SnZr3 [Pmmn]
functional: BEEF-vdW
volume: 22.6 Å³/atom
expt.: SnZr3 (Pm-3n): volume = 22.31 Å³/atom (diffraction)

Zn5Pd [Amm2]
functional: r2SCAN meta-GGA
volume: 14.1 Å³/atom

ScLaP [I4/mmm]
functional: PET-OMat-S (machine-learned potential)
volume: 23.4 Å³/atom

In2Te3 (diindium tritelluride) [R-3c]
functional: GGA-PBEsol
volume: 31.7 Å³/atom
expt.: In2Te3 (F-43m): volume = 35.18 Å³/atom (diffraction)

Be2MgHg2Se3Te2 [Cm]
functional: GGA-PBEsol
volume: 25.1 Å³/atom

PtNiCo8Pd2Cu4 [I4/mmm]
functional: EAM (force field)
remark: doubtful: it relaxed to a cell whose proportions differ from the given one's by over 8%
volume: 11.9 Å³/atom

Bi2Sr4S [I4/mmm]
functional: PET-OMat-S (machine-learned potential)
volume: 38.6 Å³/atom

Cd3Mg2Se2Te3 [Cm]
functional: GGA-PBEsol
volume: 30.9 Å³/atom

La3SmN4 [Pm-3m]
functional: GGA-PBEsol
volume: 17.5 Å³/atom

Au3Pd4Ti4 [I4/mmm]
functional: GGA-PBEsol
volume: 15.6 Å³/atom

YGaN2 [P3m1]
functional: GGA-PBEsol
volume: 14.6 Å³/atom

cubic scandium trifluoride
functional: GGA-PBEsol
volume: 16.3 Å³/atom
expt.: volume = 16.15 Å³/atom (300 K, diffraction)